Compound, Space group, Case, Theory, Remark, Result, lab value
cobalt metal, Im-3m, -, revPBE, -, atomic volume 11.4 Å³ per atom, "Co (Fm-3m): volume = 11.13 Å³/atom (291 K, diffraction)"
Cu2ZnSnSe4, I-42m, +2.4% biaxial strain in the (001) plane, PET-OMat-S+D3(BJ) (machine-learned potential), -, energy difference ΔE with respect to the unstrained lattice 4.910 meV atom⁻¹; mean in-plane stress σ∥ (positive = tensile) 1.401 GPa, -
Ba2ZrSnO6, P4/mmm, +1.2% biaxial strain in the (110) plane, DFT (PBEsol), -, atomic volume 14.6 Å³ per atom, -
HgGeN2, P3m1, -, PET-MAD-S 1.6 (machine-learned potential), -, lowest q = 0 optical phonon frequency ν_opt (minus sign if imaginary) 56.36 cm⁻¹, -
TaW4C5, P-6m2, "+4.5% biaxial strain in the (0001) plane, other dimensions held", SevenNet-l3i5 (machine-learned potential), -, energy difference ΔE with respect to the unstrained lattice 94.74 meV atom⁻¹; mean in-plane stress σ∥ (positive = tensile) 27.85 GPa, -
ScInGa2O6, P-3m1, -, SevenNet-0 (machine-learned potential), -, formation energy -2.24 eV per atom, -
CuCd3Zn4O8, Cm, -, MACE-MPA-0 (machine-learned potential), -, bulk modulus B0 106 GPa, -
MnFeP2, Cm, -, DFT (PBE), doubtful: it includes the strain energy of another functional's geometry, total energy with respect to the Pmn21-ordered phase 7.259 meV atom⁻¹, -
Ge6STe5, P1, +1% biaxial strain in the (001) plane, SevenNet-0 (machine-learned potential), -, atomic volume 28.4 Å³ per atom, -
InAlPSb, P-4m2, "-3% uniaxial strain along [100], other dimensions held", SevenNet-l3i5 (machine-learned potential), -, lowest q = 0 optical phonon frequency ν_opt (minus sign if imaginary) 50.20 cm⁻¹, -
Sn2SeTe, Amm2, +1.5% biaxial strain in the (001) plane, rev-vdW-DF2, -, energy difference ΔE with respect to the unstrained lattice 4.410 meV atom⁻¹; mean in-plane stress σ∥ (positive = tensile) 1.667 GPa, -
Mg3Zn2S5, Immm, -1% uniaxial strain along [010], DFT (PBE), -, atomic volume 17.5 Å³ per atom, -
hexagonal diamond elemental silicon, P63/mmc, +1.2% uniaxial strain along [1-100], DFT (PBE), -, lowest q = 0 optical phonon frequency ν_opt (minus sign if imaginary) 101.5 cm⁻¹, -
SrBaTi2O6, P4/mmm, "+2% biaxial strain in the (001) plane, other dimensions held", DFT (PBEsol), -, electron band mass 0.58 m₀, -
Co6TiSiGe5, P6mm, -, SevenNet-l3i5 (machine-learned potential), -, atomic volume 12.8 Å³ per atom, -
L12 Ni3Mn, Pm-3m, -, DFT (PBEsol), -, lowest q = 0 optical phonon frequency ν_opt (minus sign if imaginary) 221.3 cm⁻¹, -